Computed values

[r2SCAN] OsSi (space group Pm-3m): volume = 12.7 Å³ per atom; vs experiment: OsSi (P213): volume 13.22 Å³/atom (diffraction)
[r2SCAN] LiB₆C (space group Amm2, no. 38): energy above competing phases = -35 meV/atom
[r²SCAN, of the electrons alone, at long wavelengths] PbGeTe₂ (space group R3m, no. 160): birefringence = 0.154, refractive index = 5.540
[a learned potential, on a structure that the potential relaxed and DFT didn't] Li2Sc2Zr2Pt5 (space group I4/mmm): volume by a learned potential, on a structure that it relaxed and DFT didn't = 16.88 Å³ per atom, formation energy by a learned potential, on a structure that it relaxed and DFT didn't = -0.948 eV per atom, energy above rivals by a learned potential, on a structure that it relaxed and DFT didn't = 41 meV per atom
[r2SCAN] ZrZnGa (space group P4/nmm, no. 129): density = 7.25 g/cm³, energy above competing phases = 37 meV/atom, cohesive energy = 3.86 eV/atom, states at Fermi level = 0.39 per eV per atom
[HSE06] CuI (space group P3̄m1, no. 164): theoretical band gap = 3.00 eV; vs experiment: CuI (F-43m): band gap 3.1 eV (approximate value)
[r²SCAN+rVV10] TaSiTe (space group P4/nmm, no. 129): width of the hyperbolic range of photon energy = 0.00 eV, chroma C* = 9, lightness L* = 67, redness a* = 3, yellowness b* = -9, least plasma energy over polarisations = 1.77 eV
[r2SCAN] MgIrP (space group Pmc21): density = 8.34 g/cm³, energy above competing phases = 19 meV/atom, cohesive energy = 4.76 eV/atom, states at Fermi level = 0.41 per eV per atom
[r2SCAN] Pd₂Cu₃Zn₄In (space group Cmmm, no. 65): density = 9.32 g/cm³, cohesive energy = 3.06 eV/atom, states at Fermi level = 0.325 per eV per atom
[linear response in PBEsol] RaRu₂Sb₂ (space group I4/mmm, no. 139): electron-phonon coupling λ = 0.22
[HSE06] chalcopyrite CdSiAs2 (space group I-42d): theoretical least direct gap = 1.43 eV, density = 5.03 g/cm³, energy above competing phases = -43 meV/atom; vs experiment: band gap 1.6 eV, density 5.12 g/cm³ (chalcopyrite, X-ray density, X-ray diffraction)
[r²SCAN, from the optical spectrum] SrHgPb (space group P63/mmc): plasma energy of the free electrons = 2.06 eV